Computed values

MACE-MPA-0 (machine-learned potential) gives Zn2InGa3O8 (R-3m) an elastic constant C44 of 61.50 GPa, a Poisson's ratio (Hill average) of 0.310, a longitudinal speed of sound in a polycrystal of 6.435 km/s, a transverse speed of sound in a polycrystal of 3.376 km/s and an elastic Debye temperature of 499.2 K.
SevenNet-l3i5 (machine-learned potential) predicts that Cu$_3$Al$_2$S$_6$ (R3) has an elastic constant C44 of 15.15 GPa, a Poisson's ratio (Hill average) of 0.330, a longitudinal speed of sound in a polycrystal of 4.551 km/s, a transverse speed of sound in a polycrystal of 2.294 km/s and an elastic Debye temperature of 283.7 K.
PET-MAD-S 1.6+D3(BJ) (machine-learned potential) gives YSc2N3 (P-3m1) an elastic constant C44 of 154.2 GPa, a Poisson's ratio (Hill average) of 0.169, a longitudinal speed of sound in a polycrystal of 8.671 km/s, a transverse speed of sound in a polycrystal of 5.471 km/s and an elastic Debye temperature of 778.0 K.
MACE-MPA-0 (machine-learned potential) gives ScNbSn4 (I422) an elastic constant C44 of 25.87 GPa.
MACE-MPA-0 (machine-learned potential) predicts that Ga$_2$AlP$_2$Sb (P3m1) has an elastic constant C44 of 30.75 GPa, a Poisson's ratio (Hill average) of 0.292, a Vickers hardness (empirical estimate) of 4.889 GPa, a longitudinal speed of sound in a polycrystal of 5.191 km/s, a transverse speed of sound in a polycrystal of 2.812 km/s and an elastic Debye temperature of 325.4 K.
DFT (PBEsol) gives NiO (R-3m) an elastic constant C44 of 104.0 GPa, a largest spin moment on one atom of 1.264 μB, a Poisson's ratio (Hill average) of 0.346, a longitudinal speed of sound in a polycrystal of 6.788 km/s, a transverse speed of sound in a polycrystal of 3.297 km/s and an elastic Debye temperature of 535.5 K. As measured, it has an ordered moment of 1.94 μB (for Ni, 2 K, neutron powder diffraction), a Poisson's ratio of 0.28 (single crystal, 298 K, Voigt-Reuss-Hill average of measured pseudocubic elastic constants), a longitudinal speed of sound of 6.58 km/s (trigonal, single crystal, 296 K, Hill average from single-crystal constants, ultrasonic pulse), a transverse speed of sound of 3.614 km/s (trigonal, single crystal, 300 K, Hill average from single-crystal constants, ultrasonic pulse) and a Debye temperature of 571.8 K (trigonal, single crystal, 300 K, from elastic constants, ultrasonic pulse).
MACE-MPA-0 (machine-learned potential) predicts that Ba$_3$ZrHf$_2$O$_9$ (P$\bar{3}$m1) has an elastic constant C44 of 98.66 GPa.
MACE-MPA-0 (machine-learned potential) gives Al$_3$NPAs (P3m1) an elastic constant C44 of 33.75 GPa, a Poisson's ratio (Hill average) of 0.343, a Vickers hardness (empirical estimate) of 5.080 GPa, a longitudinal speed of sound in a polycrystal of 6.710 km/s, a transverse speed of sound in a polycrystal of 3.278 km/s and an elastic Debye temperature of 420.2 K.
PBE+D3(BJ)-ATM+SOC predicts that Ta (Im-3m) has an elastic constant C44 of 86.48 GPa. Experiment gives it a C44 of 82 GPa (single crystal, 300 K).
SevenNet-0 (machine-learned potential) gives LaHgAl$_3$ (I4mm) an elastic constant C44 of 9.53 GPa, a Poisson's ratio (Hill average) of 0.418, a longitudinal speed of sound in a polycrystal of 3.781 km/s, a transverse speed of sound in a polycrystal of 1.421 km/s and an elastic Debye temperature of 170.9 K.
SevenNet-l3i5 (machine-learned potential) gives KCu$_3$O$_2$ (R$\bar{3}$m) an elastic constant C44 of 3.36 GPa, a Poisson's ratio (Hill average) of 0.449, a longitudinal speed of sound in a polycrystal of 3.682 km/s, a transverse speed of sound in a polycrystal of 1.118 km/s and an elastic Debye temperature of 146.2 K.
PET-OMat-S (machine-learned potential) gives Be$_2$Zn$_2$S$_3$Se (P3m1) an elastic constant C44 of 33.27 GPa, a Poisson's ratio (Hill average) of 0.277, a longitudinal speed of sound in a polycrystal of 5.799 km/s, a transverse speed of sound in a polycrystal of 3.221 km/s and an elastic Debye temperature of 406.7 K.
DFT (PBEsol) predicts that ScNiZn$_2$ (Fm$\bar{3}$m) has an elastic constant C44 of 69.48 GPa and a Poisson's ratio (Hill average) of 0.390.
MACE-MPA-0 (machine-learned potential) gives TiSi$_4$C$_5$ (R3m) an elastic constant C44 of 91.45 GPa.
Stillinger-Weber (force field) predicts that Hg$_2$CdSeTe$_2$ (I$\bar{4}$m2) has an elastic constant C44 of 20.94 GPa.
PET-OMAD-S (machine-learned potential) gives InGa$_2$As$_2$Bi (P3m1) an elastic constant C44 of 21.66 GPa.